DFT results

LiLaMg$_2$ in No. 225, spin-unpolarized | r2SCAN | ΔH$_f$: -0.03 eV per atom
LiInGeO$_4$ in No. 62 | r2SCAN | ΔH$_f$: -1.98 eV per atom
BaMg$_4$Si$_3$ in No. 123 | r2SCAN | magnetization M: 0.00 μB/atom
La$_2$Co$_3$ in No. 164 | PBE | magnetization M: 0.62 μB/atom
BaPd2Pb3 in P6/mmm | r2SCAN | cell volume per atom: 27.0 A^3/atom
Ba2SnBr6 in P-3m1 | r2SCAN+rVV10 | ΔH$_f$: -1.83 eV per atom
NaTlCrCl$_4$ in No. 47 | r2SCAN | magnetization M: 0.00 μB/atom
GaS in No. 160 | r2SCAN | cell volume per atom: 22.6 A^3/atom; vs measured: GaS (P63/mmc): volume 21.57 Å³/atom (diffraction)